Computed values

Mg2SnS4 (space group I4/mmm) / r²SCAN / heat of formation -1.0 eV per atom
CsBiMo$_{2}$O$_{8}$ (space group #164) / r²SCAN / magnetization M 0.0 μB/atom
Ru$_{2}$TaSi (space group #225) / r²SCAN / volume per atom 14 Å³ per atom
SrSnGeSe3S (space group P21/m) / r²SCAN+rVV10 / density 4.73 g/cm3 / signed distance to the hull of all other phases (positive above) 100 meV per atom / cohesive energy (E$_{coh}$) 3.85 eV per atom
α-GeSe (space group Pnma) / r²SCAN+rVV10 / volume per atom 23 Å³ per atom; vs measured: volume 22.57 Å³/atom (diffraction)
Cu2ZnGa (space group Pnma) / a learned potential, at 300 K with vibrations, on a structure that the potential relaxed and DFT didn't / mean atomic volume at T = 300 K from a machine-learned force field with lattice vibrations 13.27 Å³ per atom
Sn$_{4}$As$_{3}$ (space group #166) / phonons alone in r²SCAN, at 300 K / electronic mean free path ℓ at T = 300 K calculated with r²SCAN 8.6 nm
SrPbS2 (space group P4/mmm) / r²SCAN, of the electrons alone, at long wavelengths / refractive index 2.940 / refractive index anisotropy (Δn) 0.026